First-principles data

Crystal & Space group & System & Method & Remark & Result & lab value \\
\hline
MoVGe$_4$ & P2$_1$/m & (100) facet, 6.3 Å thin film & GGA-PBE & - & DOS near E$_F$ (about ±0.2 eV) 0.924 states/eV per atom & - \\
manganese trichloride (MnCl$_3$) & P3$_2$12 & ultrathin sheet, 2-layer stack & GGA-PBE & not the ground state & magnetization M 1.00 μB/atom & - \\
CsRbHfF6 & P3m1 & - & GGA-PBE & - & electron band mass 0.53 m0 & - \\
ordered Ge$_{2.5}$Si$_{1.5}$C & R3m & (11$\bar{2}$0) facet, 3.6 Å thin film & GGA-PBEsol & - & CBM depth below vacuum 4.64 eV & - \\
scandium aluminate perovskite & - & (001) facet, 9.9 Å thin film & GGA-PBEsol & - & CBM depth below vacuum 2.87 eV & - \\
WTaO$_4$ & Cmmm & - & r²SCAN & - & lattice parameter a 7.025 Å; length of lattice vector b 7.062 Å; length of lattice vector c 2.768 Å & - \\
Na$_3$SbSeS$_3$ & R3m & molybdenum replacing antimony (MoSb), 1/4 substitution & r2SCAN+rVV10 & doubtful: it includes the strain energy of another functional's geometry & substitution energy E$_{sub}$ -0.50 eV & - \\
ZnCaF$_4$ & Cmmm & (010) facet, 10.6 Å thin film & GGA-PBEsol & - & E$_{surf}$ 0.50 J/m² & - \\
tetragonal In2GaAlSb4 & #111 & - & PET-OMAD-S (machine-learned potential) & - & formation energy per atom -0.09 eV/atom & - \\
SnSrO$_2$ & P2$_1$/c & - & SevenNet-l3i5+D3(BJ) (machine-learned potential) & - & bulk elastic modulus 51 GPa & - \\
Ga$_2$S$_2$Te & I4$_1$md & tin replacing gallium (SnGa), 1/12 substitution & SevenNet-l3i5 (machine-learned potential) & - & substitution energy E$_{sub}$ 0.89 eV & - \\
Sn$_2$ZnNa$_6$ & C2/m & (010) facet, 8.1 Å thin film & LDA & - & WF 3.33 eV & - \\
rutile-type silicon dioxide & - & (001) facet, 8.1 Å thin film & PW91 & - & theoretical band gap E$_g$ 2.24 eV & bulk SiO2 (P42/mnm): optical gap = 8.75 eV (single crystal, 290 K, optical absorption threshold) \\
Zr$_2$CN & P4/mmm & - & PW91 & - & DOS near E$_F$ (about ±0.2 eV) 0.249 states/eV per atom; ⟨v$_F$⟩ 7.989 10⁵ m/s & - \\
ordered InTe$_{0.5}$Se$_{0.5}$ & R3m & - & r2SCAN+D3(BJ) & - & electron band mass 0.11 m0 & - \\
InAgCs$_2$BrCl$_5$ & I4mm & - & GGA-PBE & doubtful: it includes the strain energy of another functional's geometry & enthalpy of mixing ΔH$_{mix}$ from the Fm$\bar{3}$m end members Cs$_2$AgInCl$_6$ and Cs$_2$AgInBr$_6$ 3.046 meV per atom & - \\
Ag2GaAlS4 & I-4 & Co substituting for Ga, 1 in 5 & GGA-PBE & doubtful: the moment doesn't fit the electron count, so bands are partly filled on this k-mesh & total spin moment per cell 3.641 μ_B; largest atomic spin magnetic moment 2.229 μ_B & - \\
Mo$_2$WTa$_2$ & Fmmm & (010) facet, 4.6 Å thin film & PET-OMAD-S (machine-learned potential) & - & E$_{surf}$ 2.83 J/m² & - \\
stannite SnHgCu$_2$Se$_4$ & - & neutral native selenium interstitial (Se$_\text{i}$), supercell size: 32 atoms & GGA-PBEsol & - & theoretical gap between the highest occupied and lowest unoccupied levels 0.000 eV & - \\
rocksalt magnesia & - & (001) facet, 10.5 Å thin film & PBE0@PBE & - & ionization potential (IP) 6.89 eV & MgO (Fm-3m): ionisation energy = 6.7 eV (MIES) \\
VSnS4 & P2/m & sheet, 2 layers & LDA & - & WF 6.17 eV & - \\
Y3Sc2GaN6 & P3m1 & neutral Y vacancy (site 3 of 3), 36-atom cell & GGA-PBEsol & - & average outward relaxation of the first-neighbor shell around the defect 0.173 Å; maximum change in position of a host atom 0.187 Å & - \\
1T-titanium ditelluride & P$\bar{3}$m1 & - & LDA (VWN) & - & theoretical band gap E$_g$ 0.00 eV & band gap = 0 eV (metallic, no gap) \\
ordered GaTe$_{0.5}$Se$_{0.5}$ & R3m & - & HSE06@PBE & - & theoretical minimum direct band gap 0.725 eV & GaTe0.5Se0.5 (alloy, monoclinic, C2/m): band gap = 1.8 eV (nanostructure, photoluminescence) \\
YSc2In3AlGaN8 & Cm & - & GGA-PBE & - & electron band mass 0.17 m0 & - \\
ordered Si$_{1.5}$Ge$_{0.5}$C & Imm2 & (100) facet, 8.0 Å thin film & GGA-PBE & - & ionization potential (IP) 5.08 eV & - \\
AlGa$_2$PAs$_2$ & C2 & - & LDA & - & theoretical band gap E$_g$ 1.25 eV & - \\
CrNi3 & P-6m2 & - & GGA-PBEsol & - & lowest zone-center optical phonon frequency (negative if imaginary) 102.6 cm^-1 & - \\
ordered W$_{0.5}$Mo$_{0.5}$O$_3$ & Amm2 & ultrathin sheet, layer count 1 & rev-vdW-DF2 & doubtful & ionization potential (IP) 8.89 eV & - \\
Co$_2$LaAs$_2$ & I4/mmm & - & GGA-PBE & - & lattice parameter a 4.070 Å; length of lattice vector c 10.57 Å; D$_{calc}$ 7.714 g/cm3; mean NN distance 2.525 Å; shortest interatomic distance d$_{min}$ 2.349 Å & a = 4.044, c = 10.52 Å (298 K, diffraction) \\
InZnScO$_4$ & R3m & (11$\bar{2}$0) facet, 3.4 Å thin film & GGA-PBE & - & mean NN distance 1.982 Å; vertical distance between the film's topmost and bottommost nuclei 2.563 Å; shortest interatomic distance d$_{min}$ 1.921 Å & - \\
ZrTi3B8 & P6/mmm & - & GGA-PBE & - & formation energy per atom -1.02 eV/atom & - \\